Calculated properties

Task: estimate the MACE-MPA-0 (machine-learned potential) result for tetragonal AgAu (P4/nmm) (superlattice period 2 + 2).
Answer: average volume per atom 18.2 Å3/atom

Q: What does DFT (r2SCAN) give for ZnCdC2N4 (R-3m) (1 + 1 superlattice)?
A: The strong-absorption onset (α = 10 μm⁻¹) is 4.415 eV, the spectral reflectance at 589 nm is 14.15 %, the real part of the complex refractive index at 589 nm is 2.206, the k at 589 nm is 0.000, the real part of the complex refractive index at 193 nm is 2.036 and the k at 193 nm is 1.152.

In experiments on CdTe (F-43m), the volume is 34.01 Å³/atom (diffraction).
Q: What does SCAN give for hexagonal cadmium telluride?
A: The average volume per atom is 34.5 Å3/atom.

As measured, MnO (Fm-3m) has an ordered moment of 4.58 μB (for Mn).
Task: estimate the hybrid DFT (HSE06) result for rock-salt manganese(II) oxide (Fm-3m) (remark: not the ground state).
Answer: maximum local spin moment 4.584 μ_B